DFT results

1. Zr3TaN2 [Cmcm]: r²SCAN elongation of the equilibrium shape 1.02, flatness of the equilibrium shape 1, share of the equilibrium shape on its main form of face 26 %, mean surface energy of the equilibrium shape 2.19 J/m², formation energy of a 5 nm particle -0.994 eV per atom, sphericity of the equilibrium shape 0.95
2. CdAl2Se4 [Fd-3m]: r²SCAN density 4.99 g/cm³, energy above competing phases 58 meV/atom, cohesive energy 3.54 eV/atom [observed: density = 5.13 g/cm³ (spinel, metastable high-pressure phase, X-ray density)]
3. MgGa2Te2Se2 [C2], (10-1) surface plane: r2SCAN+rVV10 surface energy 0.57 J/m²
4. kilchoanite (tricalcium disilicate): r²SCAN volume 13.3 Å³ per atom [observed: volume = 13.35 Å³/atom (diffraction)]
5. Al2HfO5 [Cmcm], Fe_Al: r2SCAN, against HSE06's band edges defect's donor level, below the conduction-band bottom 4.71 eV, defect's acceptor level, above the valence-band top 3.90 eV, defect's deepest level, from the nearer band edge 2.92 eV
6. Ba2Ag5Sn3 [P4mm], (104) surface: r2SCAN+rVV10 (remark: perhaps lowered by a distortion) surface energy 0.83 J/m²
7. Suzuki-type Li6MgBr8 [Fm-3m]: HSE calculated band gap 6.01 eV
8. Cr3Ni5 [Cmmm], (221) surface plane: the study of adsorption in HSE06+D4 (starting from r2SCAN's structures) adsorption energy of Cl by HSE06+D4 -2.13 eV
9. Ba2CdCl6 [P21/c]: HSE calculated least direct gap 5.68 eV
10. Zn4Se3S [I-42m]: r2SCAN+rVV10 mean surface energy of the equilibrium shape 0.58 J/m², share of the equilibrium shape on its main form of face 67 %, flatness of the equilibrium shape 1.01, elongation of the equilibrium shape 1, sphericity of the equilibrium shape 0.906, formation energy of a 5 nm particle -0.754 eV per atom
11. luzonite-type In3GaAs4 [P-43m]: QSGW calculated band gap 0.72 eV [observed: In0.75Ga0.25As (alloy, F-43m): band gap = 0.57 eV (12 K, band-to-band photoluminescence peak)]
12. 1T-zirconium(IV) telluride: r²SCAN bulk modulus 19 GPa